DFT results

face-centered cubic lanthanum
functional: DFT (PBEsol)
remark: doubtful
room-temperature resistivity: 91.5 μΩ·cm
experimental value: resistivity = 65 μΩ cm (fcc, 273.15 K, ideal resistivity, impurity part subtracted)

B3 zinc oxide, at 4 GPa
functional: DFT (PBEsol)
orientation-averaged phonon thermal conductivity at 300 K: 48.95 W/m·K
average κ_L at 300 K (isotopically pure): 55.45 W/m·K
experimental value: ZnO (P63mc) at ambient pressure: thermal conductivity = 0.6 W/(cm K)

MgGeN2 in P3m1
functional: DFT (PBE)
remark: doubtful: the gap is so narrow that the bands may be crossed or inverted
computed smallest valence-to-conduction band gap at the same k-point: 0.089 eV
experimental value: MgGeN2 (Pna21): band gap = 4.28 eV (film, optical transmittance)

anti-NiAs-type niobium nitride, under biaxial strain of -1% in the (0001) plane
functional: DFT (PBEsol)
basal-plane resistivity scaling figure of merit (ρ_0λ): 24.99 10⁻¹⁶ Ω m²
ρλ along the c-axis: 17.20 10⁻¹⁶ Ω m²
strain-induced change in total energy: 4.957 meV per atom
average in-plane stress (σ_xx + σ_yy)/2 (tensile > 0): -7.719 GPa

SrZn2P2 in P-3m1
functional: HSE06@PBE
computed smallest valence-to-conduction band gap at the same k-point: 1.783 eV
experimental value: smallest direct gap = 1.89 eV (powder, diffuse reflectance)

L12 TaIr3 in Pm-3m, No. 221
functional: DFT (PBEsol)
cell parameter a: 3.882 Å
density: 21.51 g/cc
average nearest-neighbour interatomic distance: 2.745 Å
experimental value: a = 3.886 Å (diffraction), density = 20.6 g/cm³ (approximate)

InScN2 in R3m, No. 160
functional: DFT (PBEsol)
cell volume per atom: 14.7 Å³ per atom

ScTaO4 in I-4m2
functional: DFT (PBEsol)
bulk modulus K: 177 GPa